{"formula": "Co₂GaGe", "sg": "Fm3̄m", "xc": "DFT-LDA", "remark": "without LO-TO splitting", "ω_max(Γ) [1/cm]": 224}
{"formula": "Zr6Ti4CuAg", "sg": "I4/mmm", "xc": "r2SCAN meta-GGA", "mean atomic volume [Å^3/atom]": 19.8}
{"formula": "CaAg₃Ga₂", "sg": "Cmmm", "case": "under biaxial strain of +1% in the (001) plane", "xc": "MACE-MPA-0 (machine-learned potential)", "lowest zone-center optical phonon frequency (negative if imaginary) [1/cm]": 27.47}
{"formula": "Sc2HfAg", "sg": "P4/mmm", "xc": "r2SCAN meta-GGA", "formation enthalpy [eV atom⁻¹]": -0.12}
{"formula": "ZnGaAlO₄", "sg": "I4̄", "xc": "DFT (PBEsol)", "formation enthalpy [eV atom⁻¹]": -2.12}
{"formula": "Ba₄Se₃Te", "sg": "I4/mmm", "xc": "DFT (PBEsol)", "lowest zone-center optical phonon frequency (negative if imaginary) [1/cm]": 47.15, "relative permittivity εr (electronic contribution, averaged over directions)": 5.707, "orientationally averaged refractive index in the long-wavelength limit": 2.389, "double refraction (ne − no)": -0.001}
{"formula": "CsRb₂Au₃P₂", "sg": "R3̄m", "xc": "r2SCAN meta-GGA", "formation enthalpy [eV atom⁻¹]": -0.61}
{"formula": "Mo₂InC", "sg": "P6̄m2", "xc": "SCAN", "mean atomic volume [Å^3/atom]": 14.3}
{"formula": "RbKLi₂Se₂", "sg": "P4mm", "xc": "MACE-MPA-0 (machine-learned potential)", "isotropic shear modulus μ (Hill approximation) [GPa]": 14.28, "E_VRH [GPa]": 35.12, "elastic stiffness coefficient c11 [GPa]": 49.56, "elastic stiffness coefficient c12 [GPa]": 8.39, "elastic stiffness coefficient c13 [GPa]": 13.31, "elastic stiffness coefficient c33 [GPa]": 29.29}
{"formula": "TaWZr2C4", "sg": "Pmm2", "xc": "rev-vdW-DF2", "calculated band gap [eV]": 0.00}
{"formula": "TlSbF4", "sg": "C2", "case": "+1% biaxial strain in the (001) plane", "lab value": "unstrained TlSbF4 (P21/c): volume = 18.04 Å³/atom (diffraction)", "xc": "DFT (PBEsol)", "remark": "doubtful: it relaxed to a cell whose proportions differ from the given one's by over 8%", "mean atomic volume [Å^3/atom]": 19.7}
{"formula": "MgZrIrCo", "sg": "F4̄3m", "case": "(110) plane strained biaxially by +3%, remaining dimensions unchanged", "xc": "HSE06 hybrid DFT", "calculated band gap [eV]": 0.00}
{"formula": "CsCdBiBr₆", "sg": "P312", "xc": "DFT (PBEsol)", "remark": "doubtful", "electron effective mass m* [m_e]": 0.90}
{"formula": "orthorhombic lanthanum tantalate", "lab value": "volume = 13.63 Å³/atom (diffraction)", "xc": "DFT (PBEsol)", "mean atomic volume [Å^3/atom]": 13.5}
{"formula": "Hf₂WAl₃", "sg": "R3̄m", "case": "+3% axial strain in the [0001] direction", "xc": "LDA (VWN)", "DOS within ~0.2 eV of EF [states/eV per atom]": 0.679}
{"formula": "LiSi₂Sb₃", "sg": "Imm2", "xc": "DFT (PBEsol)", "lowest zone-center optical phonon frequency (negative if imaginary) [1/cm]": 21.03}
{"formula": "Ti₂W₅", "sg": "R3̄m", "xc": "PET-OMAD-S (machine-learned potential)", "lowest zone-center optical phonon frequency (negative if imaginary) [1/cm]": 114.3}
{"formula": "AgCuBi", "sg": "F4̄3m", "xc": "HISS", "calculated band gap [eV]": 0.00}
{"formula": "FePdPt₂", "sg": "P4/mmm", "case": "-1.5% axial strain in the [110] direction", "xc": "HSE06 hybrid DFT", "DOS within ~0.2 eV of EF [states/eV per atom]": 0.426, "largest atomic spin magnetic moment [Bohr magnetons]": 3.830, "energy difference ΔE with respect to the unstrained lattice [meV atom⁻¹]": 3.204, "σ (uniaxial, tension positive) [GPa]": -4.419}
{"formula": "InGeSb₂", "sg": "R3̄m", "xc": "BEEF-vdW", "formation enthalpy [eV atom⁻¹]": 0.12}
{"formula": "BaAg2O2", "sg": "I41/amd", "xc": "MACE-MPA-0 (machine-learned potential)", "lowest zone-center optical phonon frequency (negative if imaginary) [1/cm]": -50.65}
{"formula": "Cu₂HgPbS₂Te₂", "sg": "Fmm2", "xc": "DFT (PBEsol)", "Debye temperature from elastic wave velocities [K]": 163.9}
{"formula": "HfMo₂Se₅Te", "sg": "Cm", "xc": "rVV10", "K0 [GPa]": 39}
{"formula": "CaCu₄Cd", "sg": "F4̄3m", "xc": "DFT (PBEsol)", "K0 [GPa]": 98}